{"compound": "X2-yttrium orthosilicate", "expt.": "a = 14.406, b = 6.728, c = 10.421 Å (diffraction, on the paper's own axes)", "method": "PBEsol", "lattice parameter a [angstrom]": 14.406, "cell parameter along the b axis [angstrom]": 6.708, "c-axis lattice parameter [angstrom]": 10.363, "β [degrees]": 122.22}
{"compound": "SrMn2As2", "space_group": "P-3m1", "expt.": "a = 4.296, c = 7.3 Å (trigonal CaAl2Si2-type, 300 K, hexagonal setting, powder XRD Rietveld)", "method": "rVV10", "lattice parameter a [angstrom]": 4.231, "c-axis lattice parameter [angstrom]": 7.293}
{"compound": "C15 NdIr2", "expt.": "volume 18.33 Å³/atom (diffraction)", "method": "PBEsol", "average volume per atom [A^3/atom]": 18}
{"compound": "chalcopyrite ZnSiP2", "space_group": "I-42d", "expt.": "formation enthalpy -123.9 kJ/mol, or -0.321 eV/atom", "method": "MS2", "heat of formation [eV atom⁻¹]": -0.3}
{"compound": "rock-salt BaO", "space_group": "Fm-3m", "expt.": "formation enthalpy -548 kJ/mol (298.15 K)", "method": "PBE+D3", "heat of formation [eV atom⁻¹]": -2.6}
{"compound": "alpha-cesium antimony chloride", "space_group": "P321", "system": "structure relaxed with r2SCAN+rVV10", "expt.": "Cs3Sb2Cl9 (orthorhombic beta phase, Pnma): optical gap 2.98 eV (UV-vis diffuse reflectance)", "method": "r2SCAN0", "calculated minimum direct energy gap [eV]": 3.81}
{"compound": "LaPt", "space_group": "Cmcm", "expt.": "formation enthalpy -199 kJ/mol (298 K, high temperature calorimetry)", "method": "SCAN", "heat of formation [eV atom⁻¹]": -1.4}
{"compound": "Na2CdSnS4", "space_group": "C2", "method": "AM05", "average volume per atom [A^3/atom]": 27}
{"compound": "ZnSc2S4", "space_group": "Fd-3m", "method": "SCAN", "average volume per atom [A^3/atom]": 20}
{"compound": "Mn5Si3-type Zr5Si3", "expt.": "a = 7.885 Å (hexagonal)", "method": "vdW-DF3-opt2", "lattice parameter a [angstrom]": 7.969, "c-axis lattice parameter [angstrom]": 5.540}
{"compound": "Magnéli phase tetratitanium heptoxide", "expt.": "formation enthalpy -3404.5 kJ/mol (single crystal, 298.15 K, 3rd law equilibria)", "method": "optB86b-vdW", "heat of formation [eV atom⁻¹]": -3.2}
{"compound": "NbPt3", "space_group": "P21/m", "system": "on the r2SCAN structure", "method": "RPA", "cohesive energy per atom [eV atom⁻¹]": 6.65}
{"compound": "L21 Ru2MnGe", "method": "BEEF-vdW", "average volume per atom [A^3/atom]": 14}
{"compound": "Ga2SnGeS6", "space_group": "Fdd2", "expt.": "volume 23.79 Å³/atom (298 K, diffraction)", "method": "r2SCAN", "average volume per atom [A^3/atom]": 24}
{"compound": "bütschliite K2Ca(CO3)2", "method": "HSEsol", "isotropic shear modulus [GPa]": 24.8, "Young's modulus (isotropic average) [GPa]": 64.2, "isotropic Poisson ratio ν": 0.293, "C11 [GPa]": 128, "C12 [GPa]": 40.4, "C13 [GPa]": 29.9}
{"compound": "hashemite (barium chromate)", "expt.": "formation enthalpy -1446 kJ/mol, or -2.4978 eV/atom (298 K)", "method": "HSEsol", "heat of formation [eV atom⁻¹]": -2.3}
{"compound": "CsGeB3O7", "space_group": "Pna21", "system": "r²SCAN-relaxed geometry", "expt.": "band gap 5.76 eV", "method": "r2SCAN0", "calculated bandgap [eV]": 7.8}
{"compound": "monoclinic WO3", "space_group": "P21/c", "expt.": "a = 7.297, b = 7.528, c = 7.68 Å (monoclinic, powder, P21/n setting, XRD Rietveld refinement, on the paper's own axes)", "method": "HSE06", "lattice parameter a [angstrom]": 7.424, "cell parameter along the b axis [angstrom]": 7.658, "c-axis lattice parameter [angstrom]": 10.777, "β [degrees]": 133.43}
{"compound": "half-Heusler TiCoSb", "space_group": "F-43m", "method": "HSE06+D3", "calculated minimum direct energy gap [eV]": 2.58}
{"compound": "cesium silver bismuth chloride double perovskite", "method": "B3LYP", "heat of formation [eV atom⁻¹]": -1.5}
{"compound": "Cs3Nb2AsSe11", "space_group": "Cc", "system": "on the r2SCAN+rVV10 structure", "method": "G0W0@HSE06", "calculated bandgap [eV]": 2.6}
{"compound": "NaBaP3O9", "space_group": "P212121", "expt.": "a = 5.785, b = 11.055, c = 12.278 Å (diffraction, on the paper's own axes)", "method": "PBE+D3", "lattice parameter a [angstrom]": 5.776, "cell parameter along the b axis [angstrom]": 11.108, "c-axis lattice parameter [angstrom]": 12.320}
{"compound": "ZrSiS (zirconium silicon sulfide)", "space_group": "P4/nmm", "expt.": "bulk modulus 141 GPa (tetragonal PbFCl-type, high-pressure synchrotron XRD)", "method": "HSE06+D3", "K0 [GPa]": 155}
{"compound": "dolomite calcium magnesium carbonate", "method": "r2SCAN0", "calculated minimum direct energy gap [eV]": 9.03}
{"compound": "NdFeO3", "space_group": "Pnma", "method": "B3LYP", "remark": "in its own antiferromagnetic order; 4f moments left out", "total magnetic moment per atom [μB/atom]": 0.0}
{"compound": "CaFeSi2O6", "space_group": "C2/c", "expt.": "bulk modulus 117 GPa (monoclinic clinopyroxene, single crystal, 300 K, single-crystal XRD in diamond anvil cell)", "method": "LAK, Reuss's bound, as under hydrostatic pressure", "K0 [GPa]": 118}
{"compound": "Cu2MnAl Heusler alloy", "expt.": "volume 13.17 Å³/atom (diffraction)", "method": "HSEsol", "average volume per atom [A^3/atom]": 13}
{"compound": "yellow-phase cesium tin iodide", "expt.": "volume 43.59 Å³/atom (300 K, diffraction)", "method": "r2SCAN+D4", "average volume per atom [A^3/atom]": 44}
{"compound": "klockmannite copper(II) selenide", "space_group": "P63/mmc", "expt.": "volume 19.31 Å³/atom (diffraction)", "method": "LAK", "average volume per atom [A^3/atom]": 21}
{"compound": "β-beryllium iodide", "expt.": "a = 12.19, c = 21.325 Å (diffraction)", "method": "PBEsol", "lattice parameter a [angstrom]": 12.414, "c-axis lattice parameter [angstrom]": 21.022}
{"compound": "brannerite-type MgV2O6", "space_group": "C2/m", "expt.": "formation enthalpy -526.19 kcal/mol (298 K)", "method": "revTPSS", "heat of formation [eV atom⁻¹]": -2.4}
{"compound": "Mn2Al3Si3O11(OH)3", "space_group": "P21/m", "method": "HSE06+D3", "remark": "D3 may have made this false; near a switch in D3", "K0 [GPa]": 151}